Simulation summary

[DFT-r2SCAN] YGe3 (Cmcm), at 6 GPa: lattice constant a = 3.921 Å, lattice constant b = 20.61 Å, lattice constant c = 3.834 Å, density = 6.578 g/cm³, mean distance to the nearest neighbour = 2.563 Å, shortest distance from Y to its first shell of neighbours = 2.894 Å
[DFT-PBEsol] CuMoO4-III (P-1), +1% biaxial strain in the (001) plane (remark: doubtful): energy relative to the unstrained cell = 0.946 meV/atom, mean in-plane stress, positive in tension = 1.995 GPa
[MACE-MPA-0 (machine-learned potential)] ordered CdMnSe0.5Te1.5 (P3m1): elastic constant C44 = 10.29 GPa, Poisson's ratio (Hill average) = 0.350, longitudinal speed of sound in a polycrystal = 3.316 km/s, transverse speed of sound in a polycrystal = 1.591 km/s, elastic Debye temperature = 165.6 K
[DFT-HSE06] Ca2O3Zn (P-3m1): energy of formation = -2.45 eV per atom
[DFT-HSE06] Pb2O3 (P21/c): volume = 15.6 Å³ per atom [measured: volume = 15.28 Å³/atom (diffraction)]
[HSE06+D3] C2H2N2O (Pnma), at 1 gigapascals: calculated band gap = 5.34 eV
[DFT-HSE06] AgCu2In5 (Cm), biaxial ε_∥ = -0.8%, (001) plane: calculated band gap = 0.00 eV
[r2SCAN+D3(BJ)] Se5V (Cmcm), FM state: spin polarisation near the Fermi level = 42.68 %, largest spin moment on one atom = 1.289 μB
[HSE12s] BiNb2S6 (C2/m): calculated band gap = 0.00 eV
[rev-vdW-DF2] ReTe2 (rhenium ditelluride) (P-3m1): energy of formation = 0.32 eV per atom
[DFT-PBEsol] RuRh (Pmma): density of states within about 0.2 eV of the Fermi level = 1.097 states/eV per atom, mean Fermi velocity = 4.091 10⁵ m/s
[HSE06+D3(BJ)] C10H12N2Se4 (P-1) (remark: doubtful: it includes the strain energy of another functional's geometry): energy of formation = 0.01 eV per atom
[PBEsol+U] AlVNb2O8 (Cm), spins ferromagnetic: net moment = 0.17 μB per atom
[rVV10] C4H8N2O4 (C2/m): volume = 9.3 Å³ per atom [measured: volume = 9.35 Å³/atom (diffraction)]
[mTASK] CuO6PbPt2 (Cmmm), fixed PbPdPt2O6 cell: largest spin moment on one atom = 0.015 μB
[rev-vdW-DF2] MoS2Te2V (R3m), fixed WMoS2Te2 cell: density of states within about 0.2 eV of the Fermi level = 0.316 states/eV per atom, spin polarisation near the Fermi level = -62.61 %, largest spin moment on one atom = 0.671 μB
[r2SCAN+D3(BJ)] SrIn2O4 (strontium indium oxide) (C2/m), fixed SrBi2O4 cell: calculated band gap = 0.99 eV [measured: unstrained SrIn2O4 (tunnel structure, Pnma): band gap = 3.6 eV]
[PET-OMAD-S (machine-learned potential)] C6Si2Ta3Zr (P3m1): volume = 13.1 Å³ per atom
[DFT-PBEsol] Pd5SiV (P4/mmm): elastic constant C13 = 147.3 GPa, elastic constant C33 = 294.1 GPa, elastic constant C44 = 86.24 GPa, largest spin moment on one atom = 1.378 μB, Poisson's ratio (Hill average) = 0.318, longitudinal speed of sound in a polycrystal = 5.561 km/s
[DFT-PBEsol] Ni3P2 (P-4m2): volume = 11.9 Å³ per atom
[DFT-HSE06] ordered In0.75Ga0.25Sb0.25As0.75 (R3m), at 4 gigapascals: calculated band gap = 0.72 eV
[DFT-HSE06] NiPt3Te4 (Fmmm), +2% biaxial strain in the (001) plane: calculated band gap = 0.00 eV
[PET-OMat-S (machine-learned potential)] ordered Cd0.4Hg0.6Te (I-4m2): elastic constant C44 = 19.87 GPa, Poisson's ratio (Hill average) = 0.314, longitudinal speed of sound in a polycrystal = 2.799 km/s, transverse speed of sound in a polycrystal = 1.456 km/s, elastic Debye temperature = 145.9 K
[DFT-r2SCAN] NTi2Zn MAX phase, sheared by +3.38% between the [0001] and [11-20] axes: mean distance to the nearest neighbour = 2.237 Å, shortest distance from Zn to its first shell of neighbours = 2.756 Å, longest distance from Zn to its first shell of neighbours = 3.009 Å